{"compound": "MnCoGe", "space_group": "Pnma", "system": "+1.12% shear strain between [100] and [001]", "method": "SOGGA", "total magnetic moment per atom [μB per atom]": 1.21, "expt.": "unstrained MnCoGe (Pnma): net moment = 1.38 μB/atom"}
{"compound": "Rb₂K₂AuBr₂Cl", "space_group": "P2/m", "method": "HSE06", "calculated smallest direct gap [eV]": 3.732}
{"compound": "zircon-type LuCrO₄", "system": "AFM, alternating (001) planes", "method": "optPBE-vdW", "remark": "doubtful: it includes the strain energy of another functional's geometry", "energy referenced to the state obtained from a ferromagnetic (FM) initial guess [meV per Cr atom]": 34.42}
{"compound": "BaSrHgPb", "space_group": "F4̄3m", "method": "PET-OMAD-S (machine-learned potential)", "lowest zone-center optical phonon frequency (negative if imaginary) [1/cm]": 34.79}
{"compound": "Mn2B3", "space_group": "Cmcm", "system": "spins ferromagnetic", "method": "PBEsol", "E_f [eV atom⁻¹]": -0.42}
{"compound": "ScPd₂", "space_group": "Fd3̄m", "method": "HSE06", "average volume per atom [Å³/atom]": 17.3}
{"compound": "ordered Mg₀.₅Hg₀.₅GeAs₂", "space_group": "I4̄", "method": "r²SCAN", "θ_D from the mean sound velocity [K]": 265.1}
{"compound": "YBrClI", "space_group": "P1̄", "system": "-0.5% axial strain in the [010] direction", "method": "LDA", "hole effective mass m_h* harmonically averaged over directions [mₑ]": 3.620}